Simulation summary

Crystal, Space group, System, Theory, Remark, Result, experimental value
MoSe2, -, "sheet, +1% biaxial strain in its plane", RPBE, without LO-TO splitting, ω_max(Γ) 327 1/cm, -
Ta2CrC3, Immm, -, DFT (PBE), -, cell volume per atom 11 Å³/atom, -
hexagonal BiTeCl, P6₃mc, -, PBE0, -, calculated direct band gap 2.399 eV, "band gap = 0.7 eV (polar hexagonal layered, optical spectroscopy)"
monoclinic CrMoN₂ (chromium molybdenum nitride), Cm, -, SevenNet-l3i5 (machine-learned potential), -, minimum optical phonon frequency ω_min at the Γ point (imaginary modes negative) 76.45 1/cm, -
monoclinic Ti₃Ni₅P₄ (titanium nickel phosphide), Pm, -, DFT (PBE), -, maximum atom-resolved spin moment 0.000 μ_B, -
trigonal SnCl₃ (tin chloride), P3̄1m, -, PBE+D3(BJ), -, total density of states (TDOS) at EF 1.271 states/eV per atom, -
hexagonal IrNiGe (iridium nickel germanide), P6₃/mmc, -, DFT (PBE), doubtful: it includes the strain energy of another functional's geometry, formation energy per atom -0.1 eV atom⁻¹, -
orthorhombic intermetallic AuZnGa₄, Pmn2₁, -, DFT (PBEsol), "doubtful: the average over energy may be far from the value at the Fermi level itself, and can even change the other way", N(E) within ~0.4 eV of EF 0.318 states/eV per atom, -
monoclinic Ta₂Se₅ (tantalum selenide), P2/m, -, DFT (PBE), -, formation energy per atom -0.4 eV atom⁻¹, -
orthorhombic Cu₂InAlO₄ (copper indium aluminum oxide), Imm2, -, LDA+U, -, calculated band gap Eg 1.0 eV, -
tetragonal SrPbTi₂O₆ (strontium lead titanium oxide), P4/mmm, pressure: 9 GPa, LAK, -, calculated band gap Eg 2.5 eV, Pb0.5Sr0.5TiO3 (alloy): optical gap = 3.55 eV (film)
NbMoSe3Te, P3m1, +1.6% biaxial strain in the (0001) plane, DFT-LDA, -, N(E) within ~0.2 eV of EF 0.613 states/eV per atom; ΔE vs. the undeformed cell 4.455 meV per atom; mean biaxial stress (tension positive) 2.694 GPa, -
rhombohedral AlBN₂, R3m, "(0001) biaxial strain, ε = -2%", TPSS, -, cell volume per atom 8 Å³/atom, -
rhombohedral Al₂PSb, R3m, -, PET-OMat-S (machine-learned potential), without LO-TO splitting, ω_max(Γ) 405 1/cm, -
NbW3S8, P-6m2, at 1.5 GPa, optB88-vdW, doubtful, N(E) within ~0.4 eV of EF 0.188 states/eV per atom, -
HfNb2CN2, P3m1, +3% biaxial strain in the (0001) plane, SevenNet-0 (machine-learned potential), -, cell volume per atom 12 Å³/atom, -
orthorhombic CsPbBr₂I, Imma, C2/m ordering, PET-OMat-S (machine-learned potential), -, formation energy per atom -1.3 eV atom⁻¹, -
rhombohedral MgHfO₃ (magnesium hafnium oxide), R32, -, DFT (PBE), -, minimum optical phonon frequency ω_min at the Γ point (imaginary modes negative) 139.0 1/cm, -
monoclinic ScGaSi₂O₇, C2, -, r2SCAN meta-GGA, -, incompressibility 179 GPa, -
tetragonal CdHgTe₂ (cadmium mercury telluride), P4̄m2, -, r²SCAN+D3(BJ), -, G_VRH 13.79 GPa; polycrystalline Young's modulus (Hill) 37.38 GPa; elastic stiffness c11 66.01 GPa; elastic stiffness c12 25.79 GPa; elastic stiffness c13 37.50 GPa, -
tetragonal LiAgGa₂S₄ (lithium silver gallium sulfide), I4̄2m, -, PET-OMat-S+D3(BJ) (machine-learned potential), -, G_VRH 22.55 GPa; polycrystalline Young's modulus (Hill) 60.11 GPa; elastic stiffness c11 77.71 GPa; elastic stiffness c12 57.30 GPa; elastic stiffness c13 46.06 GPa; elastic stiffness c33 85.20 GPa, -
ScBP2, P3m1, -, DFT-LDA, without LO-TO splitting, ω_max(Γ) 735 1/cm, -
monoclinic VSnAs₂Cl₂, P2/m, pressure: 0.5 GPa, DFT-LDA, -, magnetic moment 0.1 μ_B/atom, -
orthorhombic BaPb₂Ti₃O₉ (barium lead titanium oxide), Cmmm, -, DFT (PBE), -, hole eff. mass (directional harmonic avg.) 0.626 m0, -
monoclinic TiHf₂NbC₄ (titanium hafnium niobium carbide), C2/m, "biaxially strained by +1.6% in the (100) plane, cell otherwise fixed", DFT (PBEsol), -, N(E) within ~0.2 eV of EF 0.243 states/eV per atom; ΔE vs. the undeformed cell 11.59 meV per atom; mean biaxial stress (tension positive) 9.881 GPa, -
MoB, I41/amd, -, MACE-MPA-0 (machine-learned potential), -, formation energy per atom -0.5 eV atom⁻¹, formation enthalpy = -104 kJ/mol (at 298 K)
MnCo7, P4/mmm, +4.5% uniaxial strain along [100], MEAM (force field), -, cell volume per atom 11 Å³/atom, -
cubic SnGe (tin germanide), F4̄3m, -, DFT (PBE), doubtful: it includes the strain energy of another functional's geometry, formation energy per atom 0.0 eV atom⁻¹, -
rhombohedral Sc₂LaAlO₆ (scandium lanthanum aluminum oxide), R3, -, MACE-MPA-0 (machine-learned potential), -, cell volume per atom 12 Å³/atom, -
cubic CsI (cesium iodide), Fm3̄m, "(001) biaxial strain, ε = +3%", DFT (PBE), without LO-TO splitting, ω_max(Γ) 59 1/cm, unstrained CsI (Pm-3m): highest zone-centre phonon = 63.71 cm⁻¹ (measured phonon dispersion)
HfZr4V2N7, Cm, -, DFT (PBEsol), -, N(E) within ~0.4 eV of EF 0.417 states/eV per atom, -
W2CoCu, P4/mmm, -, DFT (PBEsol), -, N(E) within ~0.2 eV of EF 0.950 states/eV per atom; mean carrier speed at the Fermi energy 3.853 10⁵ m/s, -